[r2SCAN+rVV10] hexagonal Mn1 Ni2 Se3 in P63/mcm, hexagonal: cell volume per atom = 17 Å³/atom
[r²SCAN] trigonal Fe2 H14 Mg3 in P-3, trigonal: cell volume per atom = 7 Å³/atom
[r2SCAN+rVV10] Y2SbAs in I41/amd: cell volume per atom = 27 Å³/atom
[r2SCAN+U] rhombohedral Ca2 Fe1 O6 Sb1 in R3, rhombohedral: cell volume per atom = 12 Å³/atom
[r2SCAN+rVV10] monoclinic Ag3 Nb2 Rb3 S8 in C2, monoclinic: cell volume per atom = 28 Å³/atom
[r²SCAN] cubic Al1 Ni1 Pt2 in Fm-3m, cubic: cell volume per atom = 14 Å³/atom
[HSE06] rhombohedral ordered Rb0.5Na0.5BF4 in R32, rhombohedral: cell volume per atom = 15 Å³/atom
[HSE06] cubic K3GaF6 (potassium hexafluorogallate) in Fm-3m, cubic: cell volume per atom = 17 Å³/atom; vs expt.: volume = 16.26 Å³/atom (diffraction)
[r²SCAN] cubic Bi1 Li2 Mg1 in F-43m, cubic: cell volume per atom = 22 Å³/atom
[r²SCAN] Na7Cu4P4 in Pm: cell volume per atom = 20 Å³/atom
[PBE] tetragonal As2 F1 Mn2 Rb3 in I4/mmm, tetragonal: cell volume per atom = 27 Å³/atom
[r²SCAN] monoclinic Al3 Mo1 in C2/m, monoclinic: cell volume per atom = 15 Å³/atom; vs expt.: Al3 Mo1 (Cm): volume = 15.11 Å³/atom (diffraction)
[r²SCAN] tetragonal KIrF6 (potassium hexafluoroiridate(V)) in P42/m, tetragonal: cell volume per atom = 16 Å³/atom
[r²SCAN] triclinic C4 F1 Tl1 in P1, triclinic: cell volume per atom = 15 Å³/atom
[r²SCAN] ullmannite (nickel antimony sulfide): cell volume per atom = 17 Å³/atom; vs expt.: volume = 17.41 Å³/atom (diffraction)
[r2SCAN+rVV10] Sr3BeO4 in P-43m: cell volume per atom = 16 Å³/atom
[r²SCAN] Rb4CO2(C2O4)2 in Amm2: cell volume per atom = 16 Å³/atom
[r²SCAN] cubic Li5 Mn4 Ni3 Sn4 in P-43m, cubic: cell volume per atom = 15 Å³/atom
[HSE06] tetragonal BaWO4 (barium tungstate) in I-42m, tetragonal: cell volume per atom = 19 Å³/atom
[r2SCAN+rVV10] Li3MnAgBi2 in I212121: cell volume per atom = 21 Å³/atom
[r²SCAN] Ba2CeLuO6 in Pm: cell volume per atom = 17 Å³/atom
[r²SCAN] β-NiZn in Pm-3m, cubic: cell volume per atom = 12 Å³/atom; vs expt.: volume = 12.30 Å³/atom (diffraction)
[r2SCAN+U] orthorhombic BiFeO3 (BFO) in Ima2, orthorhombic: cell volume per atom = 13 Å³/atom; vs expt.: BiFeO3 (R3c): volume = 12.46 Å³/atom (298 K, diffraction)
[PBE] cubic B1 Sb1 Zr3 in Pm-3m, cubic: cell volume per atom = 20 Å³/atom